Tl2NiZrTe4 in I-42m / PET-OMat-S (machine-learned potential) / atomic volume 32 A^3/atom
Sr2FeSn2O7 in P-421m / PBE+U / total magnetic moment per atom 0.0 Bohr magnetons per atom
YScInN3 in I4mm, +1% biaxial strain parallel to (100) / DFT (PBEsol) / hole effective mass (harmonic mean over directions) 0.375 m_0 / E_strain 2.923 meV atom⁻¹ / mean in-plane normal stress in the tension-positive convention 3.588 GPa
MgCdSiGeO6 in R3, +0.75% biaxial strain in the (0001) plane / DFT (PBE) / ε_zz (z normal to the (0001) plane) -0.444 %
KBiTi2O6 in P4/mmm / DFT (PBE) / lowest Γ-point phonon frequency excluding acoustic modes (imaginary reported as negative) -179.3 cm-1 / mean electronic dielectric constant ε_∞ 7.633
ordered SnS1.5Se0.5 in Pmc21, uniaxial [010] strain of -1.2% / SevenNet-l3i5+D3(BJ) (machine-learned potential) / E_strain 0.928 meV atom⁻¹ / uniaxial normal stress (compression negative) -1.058 GPa
ScSi2VO8 in I-4m2 / DFT-LDA / atomic volume 10 A^3/atom
CoNiSi4 in P4/mmm, +3% biaxial strain parallel to (001) / DFT (PBEsol) / density of states within about 0.2 eV of the Fermi energy 0.179 states/eV per atom / mean in-plane normal stress in the tension-positive convention 6.736 GPa
ordered Ga0.375Al0.625As in P3m1, P3m1-ordered, unlike-pair fraction 25% / DFT (PBE) / atomic volume 24 A^3/atom
CsPbCl3 in I4/mcm / DFT-LDA / atomic volume 32 A^3/atom [experiment: CsPbCl3 (Pm-3m): volume = 35.22 Å³/atom (diffraction)]
HfO2 in P42/nmc, +3% biaxial strain parallel to (001) / DFT (PBEsol) (remark: doubtful) / hole effective mass (harmonic mean over directions) 1.335 m_0 / E_strain 34.56 meV atom⁻¹
WGeSiO6 in P2 / r2SCAN+rVV10 / calculated energy band gap 3.0 eV